{"formula": "CaY", "sg": "R-3m, #166", "xc": "r2SCAN+rVV10", "remark": "the magnetic order is undecided", "largest atomic moment [μB]": 0.35, "magnetisation [T]": 0.10, "size of the spin polarisation at Fermi level [%]": 8, "lead of parallel spins over the best other order [meV per magnetic atom]": 0.0}
{"formula": "ordered ZnTe0.25S0.75", "sg": "P-43m, #215", "xc": "r2SCAN", "density [g/cm³]": 4.65, "energy above competing phases [meV/atom]": 55, "cohesive energy [eV/atom]": 2.94}
{"formula": "NiRhSn4", "sg": "P4/mmm, #123", "xc": "r2SCAN", "density [g/cm³]": 8.54, "energy above competing phases [meV/atom]": -2, "cohesive energy [eV/atom]": 4.13, "states at Fermi level [per eV per atom]": 0.38}
{"formula": "rhombohedral lead zirconate", "sg": "R3m, #160", "xc": "r2SCAN", "formation energy [eV per atom]": -2.71}
{"formula": "Bi2(SeO3)2(SeO4)", "sg": "C2/c", "xc": "HSEsol", "computed least direct gap [eV]": 5.22, "computed band gap with spin-orbit coupling [eV]": 4.59, "density [g/cm³]": 6.13, "energy above competing phases [meV/atom]": -23}
{"formula": "SiTe2Zr4", "sg": "I4/mcm, #140", "xc": "r2SCAN", "density [g/cm³]": 6.85, "energy above competing phases [meV/atom]": 34, "cohesive energy [eV/atom]": 5.49, "states at Fermi level [per eV per atom]": 0.61}
{"formula": "calcium tetraboride", "sg": "P4/mbm, #127", "xc": "r2SCAN", "remark": "+1.03 eV and +0.97 eV on other faces", "adsorption energy of H less that of Cl by r2SCAN [eV]": 0.64}
{"formula": "NTiV", "sg": "P4/nmm, #129", "case": "neutral nitrogen vacancy (Vac(N)), N-rich limit", "xc": "r2SCAN", "formation energy [eV]": 3.90}
{"formula": "Zr4CuGe", "sg": "P4/mcc", "xc": "r2SCAN", "volume [Å³ per atom]": 19.7}
{"formula": "I2La2Tl", "sg": "R-3m, #166", "xc": "r2SCAN+rVV10", "volume [Å³ per atom]": 38.9}
{"formula": "B2 YZn", "xc": "MS2", "volume [Å³ per atom]": 22.3, "measured": "volume = 22.90 Å³/atom (diffraction)"}
{"formula": "hcp magnesium(11-20) surface", "sg": "P6_3/mmc, #194", "xc": "r2SCAN", "work function [eV]": 3.58, "measured": "Mg (P63/mmc): work function = 3.68 eV (polycrystal, photoelectric)"}
{"formula": "Sc2CS", "sg": "R-3m", "xc": "HSE06", "computed least direct gap [eV]": 1.12}
{"formula": "PdZr2(332) surface", "sg": "I4/mcm, #140", "xc": "r2SCAN+rVV10", "surface energy [J/m²]": 2.01}
{"formula": "magnesium iodate", "sg": "P3, #143", "xc": "r2SCAN+rVV10", "magnetic moment [μB per atom]": 0.00}
{"formula": "L12 In3Y", "xc": "r2SCAN", "formation energy [eV per atom]": -0.53}
{"formula": "S4ScTa2", "sg": "Imm2, #44", "xc": "r2SCAN", "formation energy [eV per atom]": -1.48}
{"formula": "neodymium iron garnet (Fe5Nd3O12)", "xc": "r2SCAN+U", "density [g/cm³]": 5.94, "energy above competing phases [meV/atom]": 3}
{"formula": "BN", "sg": "Fmm2", "case": "(010) surface", "xc": "r2SCAN+rVV10", "ionization energy [eV]": 5.91}
{"formula": "CLa2Se", "sg": "R-3m, #166", "xc": "HSE06", "computed band gap [eV]": 0.34}
{"formula": "B6CdO18SnSr6", "sg": "R-3, #148", "xc": "r2SCAN", "magnetic moment [μB per atom]": 0.00}
{"formula": "Ge3Hf5", "sg": "P6_3/mcm, #193", "xc": "r2SCAN+rVV10", "formation energy [eV per atom]": -0.77}
{"formula": "mercury", "sg": "Pm-3m, #221", "xc": "r2SCAN", "volume [Å³ per atom]": 27.2, "measured": "Hg (P21/c): volume = 45.13 Å³/atom (diffraction)"}
{"formula": "AgAsCaO4", "sg": "Cmcm, #63", "xc": "DD-r2SCANH with spin-orbit coupling", "computed band gap [eV]": 4.50}